At the PBEsol level, AlRu7 (space group P2/m) shows an electronic DOS in a window of about ±0.2 eV centered on the Fermi energy of 1.016 states/eV per atom.

According to MS2, Co₃Ni (space group P4/nmm) has an electronic DOS in a window of about ±0.2 eV centered on the Fermi energy of 0.756 states/eV per atom, a spin polarisation near the Fermi level of -61.70 % and a maximum local spin moment of 1.823 μB.

According to LDA, rock-salt InSb (space group Fm-3m) (at 1 GPa) has an electronic DOS in a window of about ±0.2 eV centered on the Fermi energy of 0.580 states/eV per atom and a ⟨v_F⟩ of 10.56 10⁵ m/s.

At the LDA level, PdCu₃Ca₂Ge₂P₂ (space group C2) shows an electronic DOS in a window of about ±0.2 eV centered on the Fermi energy of 0.268 states/eV per atom.

According to r2SCAN+SOC, Bi₂ZrNb₃P₂ (space group P3m1) has an electronic DOS in a window of about ±0.2 eV centered on the Fermi energy of 0.559 states/eV per atom.

At the LDA level, CoPt3 (space group P4/nmm) shows an electronic DOS in a window of about ±0.2 eV centered on the Fermi energy of 1.419 states/eV per atom, a spin polarisation near the Fermi level of -10.53 %, a magnetocrystalline anisotropy energy (MAE, easy axis positive) of 0.102 meV atom⁻¹, a K_u of 1.192 MJ/m³ and an orbital magnetic moment of the most magnetic element of 0.056 μB. As measured, Co0.25Pt0.75 (alloy, disordered fcc, Fm-3m) has a magnetic anisotropy constant of 0.25 MJ/m³ (perpendicular anisotropy energy, (111)-textured 200 Å-class film grown at 200 °C on Pt underlayer).

According to r2SCAN, Fe3Ge (space group Fm-3m) (+2% biaxial strain in the (110) plane) has an electronic DOS in a window of about ±0.2 eV centered on the Fermi energy of 0.711 states/eV per atom, a ⟨v_F⟩ of 3.937 10⁵ m/s, a spin polarisation near the Fermi level of -45.31 % and a maximum local spin moment of 2.641 μB. When unstrained Fe3Ge (Pm-3m) is measured, the ordered moment is 2.2 μB (for Fe, magnetization and Mossbauer spectroscopy).

According to LDA, Pt₃Fe (space group I4/mmm) (biaxially strained by +1.5% in the (001) plane, cell otherwise fixed) has an electronic DOS in a window of about ±0.2 eV centered on the Fermi energy of 1.164 states/eV per atom, a ⟨v_F⟩ of 2.718 10⁵ m/s, a spin polarisation near the Fermi level of -6.76 %, a maximum local spin moment of 3.055 μB, a magnetocrystalline anisotropy energy (MAE, easy axis positive) of -0.288 meV atom⁻¹ and a K_u of -3.200 MJ/m³. In the lab, Pt3Fe (chemically disordered, Fm-3m) shows a magnetic anisotropy constant of 0.006 MJ/m³ (film, uniaxial Ku, disordered by ion irradiation). In the lab, unstrained Pt3Fe (phase not stated) shows an ordered moment of 3.3 μB (for Fe).

At the LDA level, InPbAsSe (space group R3m) (in the CdInAsSe lattice) shows an electronic DOS in a window of about ±0.2 eV centered on the Fermi energy of 0.263 states/eV per atom and a ⟨v_F⟩ of 4.043 10⁵ m/s.

At the mBEEF level, NiCuTi₄ (space group P4/mmm) (under 4 GPa pressure) shows an electronic DOS in a window of about ±0.2 eV centered on the Fermi energy of 0.615 states/eV per atom.

According to v2-sregTM, In₃Sc₄S (space group Cmmm) has an electronic DOS in a window of about ±0.2 eV centered on the Fermi energy of 0.568 states/eV per atom.

According to TM, Al₃Ni (space group P6₃/mmc) (in the IrAl₃ lattice) has an electronic DOS in a window of about ±0.2 eV centered on the Fermi energy of 0.540 states/eV per atom.

At the r2SCAN level, LaVMnP2 (space group I-4m2) (remark: doubtful) shows an electronic DOS in a window of about ±0.2 eV centered on the Fermi energy of 0.469 states/eV per atom, a spin polarisation near the Fermi level of -33.27 %, a Hill shear modulus of 46.24 GPa, a VRH-averaged elastic modulus E of 118.0 GPa, a second-order elastic constant C11 of 154.4 GPa and a second-order elastic constant C12 of 52.53 GPa.

According to r2SCAN+SOC, NiCaO₃ (space group Pm3̄m) (remark: doubtful) has an electronic DOS in a window of about ±0.2 eV centered on the Fermi energy of 0.820 states/eV per atom, a maximum local spin moment of 0.474 μB and a maximum absolute site-resolved orbital moment m_orb of 0.035 μB.

At the LDA level, Sn₃AgAu₃ (space group Cm) (+0.5% equibiaxial strain in (100)) shows an electronic DOS in a window of about ±0.2 eV centered on the Fermi energy of 0.372 states/eV per atom.

According to LDA+U, Al₄Nb₂La (space group I4/mmm) has an electronic DOS in a window of about ±0.2 eV centered on the Fermi energy of 0.774 states/eV per atom.

According to HSE06, Al₃Pt₂ (space group P3̄m1) (-1.2% [0001] uniaxial strain) has an electronic DOS in a window of about ±0.2 eV centered on the Fermi energy of 0.155 states/eV per atom, an E_strain of 2.003 meV atom⁻¹ and an axial stress under uniaxial loading (tensile positive) of -3.418 GPa.

According to r2SCAN, Sn₃GaMn₄ (space group R3) has an electronic DOS in a window of about ±0.2 eV centered on the Fermi energy of 0.675 states/eV per atom, a spin polarisation near the Fermi level of -48.77 % and a maximum local spin moment of 3.658 μB.

According to vdW-DF, ReW2S6 (space group Cm) has an electronic DOS in a window of about ±0.2 eV centered on the Fermi energy of 0.566 states/eV per atom.

According to PBEsol, RuGe (space group C2/m) (-1% [001] uniaxial strain) has an electronic DOS in a window of about ±0.2 eV centered on the Fermi energy of 0.694 states/eV per atom.

According to HISS, AgPd (space group P2₁/m) has an electronic DOS in a window of about ±0.2 eV centered on the Fermi energy of 0.177 states/eV per atom and a ⟨v_F⟩ of 10.49 10⁵ m/s.

At the PBEsol level, PtPd₂V₃ (space group P4/mmm) shows an electronic DOS in a window of about ±0.2 eV centered on the Fermi energy of 0.850 states/eV per atom, a Hill shear modulus of 123.1 GPa, a VRH-averaged elastic modulus E of 314.8 GPa, a second-order elastic constant C11 of 486.8 GPa, a second-order elastic constant C12 of 64.06 GPa and a second-order elastic constant C13 of 163.9 GPa.

According to r2SCAN, In₂MgGeN₄ (space group Pmm2) (in the MgIn₂SnN₄ lattice) has an electronic DOS in a window of about ±0.2 eV centered on the Fermi energy of 0.060 states/eV per atom.

According to HSE06, Au₅Cr₃ (space group Cmmm) (under 6 GPa pressure) (remark: not the ground state) has an electronic DOS in a window of about ±0.2 eV centered on the Fermi energy of 0.272 states/eV per atom, a spin polarisation near the Fermi level of -4.52 % and a maximum local spin moment of 4.137 μB.

According to PBEsol, Pt5Ni4Co (space group P4/mmm) (+5.4% shear strain between [110] and [001]) has an electronic DOS in a window of about ±0.2 eV centered on the Fermi energy of 1.462 states/eV per atom, a spin polarisation near the Fermi level of -40.92 %, a maximum local spin moment of 1.862 μB, an E_strain of 16.28 meV atom⁻¹ and a shear stress component of 7.415 GPa.

According to WC, NbTa₅Si₄ (space group P4/m) has an electronic DOS in a window of about ±0.2 eV centered on the Fermi energy of 0.599 states/eV per atom.

According to PBEsol, Ni₃Hf₃Ge₂Si (space group P6̄2m) (biaxially strained by +3.6% in the (101̄0) plane, cell otherwise fixed) has an electronic DOS in a window of about ±0.2 eV centered on the Fermi energy of 0.527 states/eV per atom, an E_strain of 43.27 meV atom⁻¹ and a half-trace of the in-plane stress tensor (compression negative) of 12.16 GPa.

According to optPBE-vdW, Sr2Zn4Ga3Sn (space group P-4m2) (+2.4% biaxial strain in the (110) plane, other dimensions held) has an electronic DOS in a window of about ±0.2 eV centered on the Fermi energy of 0.371 states/eV per atom.

At the LDA level, In₄NPAs₂ (space group P3m1) (under 2 GPa pressure) shows an electronic DOS in a window of about ±0.2 eV centered on the Fermi energy of 0.097 states/eV per atom.

At the PBEsol level, TaCaBa₂Se₆ (space group C2/m) shows an electronic DOS in a window of about ±0.2 eV centered on the Fermi energy of 0.322 states/eV per atom.

At the HSE06 level, Pt₃YbB₂ (space group P6/mmm) shows an electronic DOS in a window of about ±0.2 eV centered on the Fermi energy of 0.197 states/eV per atom.

At the WC level, EuMgAl3 (space group I-4m2) shows an electronic DOS in a window of about ±0.2 eV centered on the Fermi energy of 0.672 states/eV per atom, a spin polarisation near the Fermi level of 60.48 % and a maximum local spin moment of 6.710 μB.